Calculated properties

According to DFT (r2SCAN), AuAg₂ in Immm has a volume of 17.3 Å³ per atom.
At the hybrid DFT (HSE06) level, a Ti-on-Ca substitution in Ca₂MgCu₄Si₃ in C222 (sublattice concentration 1/6) shows a substitution energy of 1.04 eV.
According to MS0, a neutral vanadium monovacancy (8-fold site) in V₃Au₂ in I4/mmm (supercell size: 25 atoms) has a density of states within about 0.4 eV of the Fermi level of 0.813 states/eV per atom.
At the PBEsol+SOC level, a (101̄0)-oriented film of barium oxide (with a thickness of about 8 Å) shows an ionization potential of 2.82 eV.
At the DFT (r2SCAN) level, Pb6Se5S in P-62m shows an elastic Debye temperature of 191.2 K.
According to DFT (r2SCAN), Sc₂Co₃Al in R3̄m has a calculated band gap of 0.00 eV.
At the PBE0 level, a neutral N monovacancy (2-fold site) in Cs₂N₃Br in P4/mbm (supercell size: 24 atoms) shows a calculated widest gap near the Fermi level of 3.679 eV, a calculated gap between filled and empty levels of 2.287 eV, a net spin moment of the cell of 1 μB and a largest spin moment on one atom of 0.188 μB.
According to HISS, silver has a calculated band gap of 0.00 eV. In experiments on it, the band gap is 0 eV (a metal, no gap).
At the SOGGA level, a P-on-C substitution (site 3 of 3) in Hf₃Zr₂C₃N₂ in Cm (sublattice concentration 1/9) shows a substitution energy of 0.83 eV.
According to MACE-MPA-0 (machine-learned potential), a neutral Fe vacancy (11-fold site) in FeNiB in Pmma (36-atom cell, from the pure elements) has a formation energy of 1.38 eV.
According to r2SCAN+rVV10, neutral antisite Si on the Ti sublattice in Ti₂Si₃C₅ in Imm2 (supercell size: 50 atoms, reference: pure elements) (remark: doubtful: it includes the strain energy of another functional's geometry) has a formation energy of 0.20 eV.
According to rVV10, N substituting for S (site 2 of 6) in NbW3S6Te2 in P3m1 (1 in 18) has a substitution energy of 1.68 eV.
At the DFT (r2SCAN) level, a neutral O vacancy (next to 4 Zn) in MgCd2Zn2O5 in I-4m2 (50-atom cell, from the pure elements) shows a formation energy of 4.11 eV.
According to r2SCAN+D3(BJ)-ATM, CuAuSn in I4/mmm has a density of states within about 0.4 eV of the Fermi level of 0.281 states/eV per atom.
According to DFT (PBEsol), Ti₁₂CuNi₃ in I4/mmm has a density of states within about 0.4 eV of the Fermi level of 1.135 states/eV per atom, a shear modulus (Hill average) of 52.08 GPa, a Young's modulus (Hill average) of 138.7 GPa, a highest zone-centre vibration of the computed cell of 292.5 cm⁻¹, an energy of mixing from Ti3Cu and Ti3Ni in the P4/mmm structure of 7.552 meV/atom and a Poisson's ratio (Hill average) of 0.332.
According to hybrid DFT (HSE06), a neutral Au vacancy in BaSrAu4 in P6/mmm (24-atom cell, from the pure elements) (remark: doubtful: it includes the strain energy of another functional's geometry) has a formation energy of 0.94 eV.
According to DFT (PBEsol), a Sn-on-Ge substitution in HfPtGe in Pnma (sublattice concentration 1/8) has a calculated gap between filled and empty levels of 0.000 eV.
According to hybrid DFT (HSE06), a (100)-oriented surface of BaLaFeO₄ in I4mm (film 7.5 angstroms in thickness) has a largest spin moment on one atom of 4.115 μB.
At the hybrid DFT (HSE06) level, a (100)-oriented surface of SnSeTe in C2/m (film 5.8 angstroms in thickness) (remark: doubtful: it includes the strain energy of another functional's geometry) shows a surface energy of -0.07 J/m².
According to DFT (r2SCAN), Ir3Se2Te4 in C2/m has a mean distance from Se to its 3 nearest neighbours of 2.545 Å.
According to LDA (VWN), Ta substituting for V (next to 8 Mo and 6 V) in VMo in Pmmn (25% Ta) has a density of states within about 0.4 eV of the Fermi level of 0.840 states/eV per atom.
At the r2SCAN+SOC level, neutral interstitial Al in Mg₉In₂Al in P4/mmm (supercell size: 48 atoms) shows a density of states within about 0.4 eV of the Fermi level of 0.371 states/eV per atom.
At the hybrid DFT (HSE06) level, Y substituting for Ti in L12 TiIr3 in Pm-3m (1 in 8) (remark: doubtful: it includes the strain energy of another functional's geometry) shows a substitution energy of 1.75 eV.
According to MS-B86bl, a (111)-oriented surface of VCr in Fd3̄m (film 16.6 angstroms in thickness) (remark: doubtful: it includes the strain energy of another functional's geometry) has a surface energy of 3.31 J/m².